At the SCAN level, Co7Sn (Fm-3m) shows a magnetic moment of 1.38 μB per atom.

At the PET-OMat-S (machine-learned potential) level, GaMnWC (P6̄m2) (remark: without LO-TO splitting) shows a highest Γ-point phonon frequency of 631 1/cm.

At the GLLB-SC level, ordered Rb₁.₅K₀.₅ZnPb (Pm) ((001) plane strained biaxially by -1.5%) shows a mh* (harmonic average over directions) of 1.492 m_e.

According to DFT-r2SCAN, CsRb2Ag3As2 (R-3m) (-4.5% biaxial strain in the (0001) plane) has a mean atomic volume of 29.3 Å3/atom.

At the DFT-PBEsol level, Pb₂Au₂Mg₂Sr (R3̄m) shows a mean atomic volume of 24.2 Å3/atom.

According to DFT-PBEsol, ordered Ga₀.₈Al₀.₂As₀.₄Sb₀.₆ (Imm2) has a lowest zone-centre optic mode frequency (negative when imaginary) of 47.67 1/cm.

According to DFT-HSE06, PbTiGe2O7 (C2) has a computed band gap of 3.72 eV.

According to DFT-HSE06, Rb2TeO2F4 (I4/m) (-2.25% uniaxial strain along [100]) (remark: doubtful: two programs disagree under PBEsol) has a unit-cell edge length c of 10.06 Å, a min. Te–1NN distance of 1.801 Å and a longest Te bond length in the first coordination shell of 1.934 Å.

At the vdW-DF-cx level, AuW₂ (C2/m) shows an electronic DOS in a window of about ±0.2 eV centered on the Fermi energy of 0.705 states/eV per atom.

At the DFT-r2SCAN level, Ir₂W₃Ta (Cmmm) shows a mean atomic volume of 15.7 Å3/atom.

At the DFT-r2SCAN level, AuLiSr₂O₄ (P4/mmm) shows a formation energy of -2.12 eV atom⁻¹.

According to SCAN+rVV10, PbAg₇ (Fm3̄m) has a formation energy of 0.07 eV atom⁻¹.

According to DFT-PBEsol, InAu₄Sb₃ (Cmmm) has a lowest zone-centre optic mode frequency (negative when imaginary) of 30.02 1/cm.

According to DFT (LDA), Co₃CeB₂ (P6/mmm) ((0001) plane strained biaxially by +3%) has a computed band gap of 0.00 eV. As measured, unstrained Co3CeB2 (P6/mmm) has a band gap of 0 eV (a metal, no gap).

At the DFT-HSE06 level, InCd₂Rh₃ (P4/mmm) shows an electronic DOS in a window of about ±0.2 eV centered on the Fermi energy of 0.343 states/eV per atom, a polycrystalline shear modulus in the Voigt-Reuss-Hill approximation of 67.20 GPa, a Young's modulus (Voigt–Reuss–Hill average) of 176.2 GPa, a C11 of 208.9 GPa, a C12 of 131.4 GPa and a C13 of 129.6 GPa.

According to DFT-r2SCAN, ordered Hg₀.₇₅Zn₀.₂₅S₀.₅Se₀.₅ (Cmm2) has an a-axis length of 8.340 Å, a length of lattice vector b of 8.421 Å, a unit-cell edge length c of 5.921 Å, a ρ of 7.101 g cm⁻³, an average nearest-neighbor distance of 2.469 Å and a min. Zn–1NN distance of 2.343 Å.

According to DFT-PBEsol, La2Co2NiPt (Imm2) has a mean atomic volume of 19.2 Å3/atom.

According to PET-OMat-S (machine-learned potential), GaZnCr₂ (I4/mmm) has a polycrystalline shear modulus in the Voigt-Reuss-Hill approximation of 35.19 GPa, a Young's modulus (Voigt–Reuss–Hill average) of 92.34 GPa, a maximum phonon frequency at Γ (simulation cell) of 268.8 1/cm, a Poisson's ratio (Hill) of 0.312, an aggregate compressional wave velocity VP of 4.185 km/s and a vt (polycrystal) of 2.187 km/s.

According to PET-OMat-S+D3(BJ) (machine-learned potential), Au2HgSiS2Se2 (Fmm2) has a formation energy of -0.16 eV atom⁻¹.

At the DFT-r2SCAN level, Ga₂Ru (P4/mmm) shows a formation energy of -0.35 eV atom⁻¹. In experiments on Ga2Ru (Fddd), the formation enthalpy is -123 kJ/mol (powder, high-temperature direct synthesis calorimetry).

At the DFT-PBEsol level, Au₂Mo (Immm) shows a vt (polycrystal) of 1.804 km/s and a Debye temperature from elastic constants of 239.8 K.

According to DFT-r2SCAN, NbTaV2C4 (C2/m) has a mean atomic volume of 10.1 Å3/atom.

According to DFT-r2SCAN, AlCuCoRu (P4mm) (remark: without LO-TO splitting) has a highest Γ-point phonon frequency of 305 1/cm.

According to PET-MAD-S 1.6 (machine-learned potential), Cd₄BeTe₅ (I4̄) has a C44 of 22.35 GPa, a Poisson's ratio (Hill) of 0.326, an aggregate compressional wave velocity VP of 3.333 km/s, a vt (polycrystal) of 1.695 km/s and a Debye temperature from elastic constants of 177.9 K.

According to DD-RSH-CAM, C₅H₅FIN (P2₁/m) has a computed direct band gap of 4.722 eV.

According to DFT-PBEsol, ordered Ti₀.₅Hf₀.₅N (R3̄m) has a ρ of 10.18 g cm⁻³, an average nearest-neighbor distance of 2.169 Å, an a-axis length of 3.095 Å, a unit-cell edge length c of 15.01 Å and a mean distance between the titanium site and the 6 closest atoms of 2.156 Å.

According to WC, TlVF8 (Amm2) (+1% uniaxial strain along [001]) has a CBM effective mass of 0.49 m_e.

According to DFT-HSE06, Fr3RbCu4 (Pmmm) has a computed band gap of 0.00 eV.

According to OFR2, GeSn₂Se₂Te (Fmm2) has a formation energy of -0.28 eV atom⁻¹.

According to WC, Al₅Rh (P3̄m1) has a computed band gap of 0.00 eV.

At the DFT-HSE06 level, ordered Pb₂ZnS₁.₅Te₁.₅ (P3m1) (under 3 GPa pressure) shows a CBM effective mass of 0.75 m_e.

At the DFT-r2SCAN level, AlFeNbMg (F4̄3m) shows a Poisson's ratio (Hill) of 0.304, an aggregate compressional wave velocity VP of 6.462 km/s, a vt (polycrystal) of 3.427 km/s and a Debye temperature from elastic constants of 468.9 K.